PtAu (P4/nmm, No. 129), (4+4) SL / HSE06 / density of states within about 0.4 eV of the Fermi level 0.604 states/eV per atom
iron digermanide (FeGe$_2$) (Fmmm, No. 69) / r²SCAN / density of states within about 0.4 eV of the Fermi level 0.314 states/eV per atom / highest zone-centre vibration of the computed cell 308.6 cm⁻¹ / largest spin moment on one atom 2.060 μB [measured: FeGe2 (I4/mcm): ordered moment = 1.2 μB (for Fe)]
ordered Ba$_{2.5}$Sr$_{0.5}$Zn (I4/mmm, No. 139) / r²SCAN / density of states within about 0.4 eV of the Fermi level 1.114 states/eV per atom / highest zone-centre vibration of the computed cell 99.95 cm⁻¹ / energy of mixing from Sr3Zn and Ba3Zn in the P4/mmm structure -6.190 meV/atom
Ti$_8$CuAgZn$_2$ (I4/mmm, No. 139) / HSE03 / density of states within about 0.4 eV of the Fermi level 0.553 states/eV per atom / energy of mixing from Ti4AgZn and Ti4CuZn in the P4/mmm structure 10.00 meV/atom
Al3N2As (P63mc), on the lattice of Ga3N2As / PBEsol / density of states within about 0.4 eV of the Fermi level 0.158 states/eV per atom
Nb3In (P4/mmm) / r²SCAN / density of states within about 0.4 eV of the Fermi level 0.608 states/eV per atom
Sc$_4$Cu$_3$Ag (Im$\bar{3}$m, No. 229) / LDA / density of states within about 0.4 eV of the Fermi level 0.870 states/eV per atom / shear modulus (Hill average) 41.02 GPa / Young's modulus (Hill average) 109.1 GPa / energy of mixing from ScAg and ScCu in the Pm-3m structure 22.36 meV/atom / Poisson's ratio (Hill average) 0.330 / longitudinal speed of sound in a polycrystal 5.207 km/s
Ba$_6$InGaO$_{10}$ (I$\bar{4}$2m, No. 121), (001)-plane biaxial strain: -1.5% / PBEsol / density of states within about 0.4 eV of the Fermi level 1.021 states/eV per atom / energy relative to the unstrained cell 2.486 meV/atom / mean in-plane stress, positive in tension -1.698 GPa
niobium disulfide (NbS$_2$) (C2/m, No. 12) / SCAN+rVV10 / density of states within about 0.4 eV of the Fermi level 0.509 states/eV per atom
FeCd$_3$Se$_4$ (P$\bar{4}$2m, No. 111) / AM05 / density of states within about 0.4 eV of the Fermi level 0.386 states/eV per atom / largest spin moment on one atom 3.163 μB
Ta$_2$V$_2$Si$_4$SbP$_3$ (I4mm, No. 107) / r²SCAN / density of states within about 0.4 eV of the Fermi level 0.242 states/eV per atom / highest zone-centre vibration of the computed cell 512.2 cm⁻¹ / energy of mixing from TaVSi2Sb2 and TaVSi2P2 in the P4mm structure 81.32 meV/atom
YZr2Rh3 (P4/mmm) / PBEsol / density of states within about 0.4 eV of the Fermi level 0.811 states/eV per atom
Ag$_4$S$_3$ (I4$_1$/amd, No. 141) / PBEsol / density of states within about 0.4 eV of the Fermi level 0.385 states/eV per atom / elastic constant C11 63.58 GPa / elastic constant C12 39.64 GPa / elastic constant C13 64.22 GPa / elastic constant C33 120.0 GPa / elastic constant C44 -3.56 GPa
Fe$_2$PdAl$_3$ (P$\bar{3}$m1, No. 164) / r2SCAN+SOC / density of states within about 0.4 eV of the Fermi level 0.488 states/eV per atom / energy of mixing from FeAl and PdAl in the Pm-3m structure -10.10 meV/atom
Ni$_3$O$_8$ (R$\bar{3}$, No. 148) / PBEsol+SOC (remark: not the ground state) / density of states within about 0.4 eV of the Fermi level 0.486 states/eV per atom / largest spin moment on one atom 0.922 μB / largest orbital moment on one atom, in size 0.062 μB
Y$_5$Sc$_3$O$_4$ (C2, No. 5) / r2SCAN+D3(BJ)-ATM / density of states within about 0.4 eV of the Fermi level 0.610 states/eV per atom / energy of mixing from Sc2O and Y2O in the I41/amd structure 48.63 meV/atom
In$_6$AsP$_2$Sb$_3$ (C2/m, No. 12) / r²SCAN / density of states within about 0.4 eV of the Fermi level 0.437 states/eV per atom
La$_6$Sb$_3$Se$_2$S (C2/m, No. 12), uniaxial strain ε = +3% along [010] / r²SCAN / density of states within about 0.4 eV of the Fermi level 0.473 states/eV per atom / energy relative to the unstrained cell 11.76 meV/atom / uniaxial stress, positive in tension 3.732 GPa
Hf2TaWS4Se4 (C2/m) / rVV10 / density of states within about 0.4 eV of the Fermi level 0.486 states/eV per atom / shear modulus (Hill average) 27.40 GPa / Young's modulus (Hill average) 67.45 GPa / Poisson's ratio (Hill average) 0.231
MoSi$_5$C$_6$ (P3m1, No. 156) / AM05 / density of states within about 0.4 eV of the Fermi level 0.182 states/eV per atom
PdNiCuIn (P-1) / PBEsol (remark: doubtful: the average over energy may be far from the value at the Fermi level itself, and can even change the other way) / density of states within about 0.4 eV of the Fermi level 0.399 states/eV per atom
ordered Ta$_{0.25}$Nb$_{0.75}$Cr$_2$ (P$\bar{4}$m2, No. 115) / MS-PBEl / density of states within about 0.4 eV of the Fermi level 1.014 states/eV per atom / energy of mixing from TaCr2 and NbCr2 in the Fd-3m structure -0.330 meV/atom
HfMoSn$_2$S$_8$ (C2/m, No. 12) / AM05 / density of states within about 0.4 eV of the Fermi level 0.459 states/eV per atom
Ca$_2$RhNiZn (Cm, No. 8) / HSE06 / density of states within about 0.4 eV of the Fermi level 0.336 states/eV per atom